DFT results

At the RPBE level, EuAuSb (space group P63/mmc) shows a cell parameter a of 4.786 Å and a c lattice constant of 8.605 Å. Measurements on it find a = 4.671 Å (X-ray diffraction).
According to DFT-PBE, CuHg(SeO3)2 (space group P21/c) (remark: it relaxed far from the starting structure) has a cell parameter a of 7.533 Å, a b-axis lattice constant of 11.966 Å, a c lattice constant of 8.042 Å and an angle β between lattice vectors a and c of 98.61 degrees.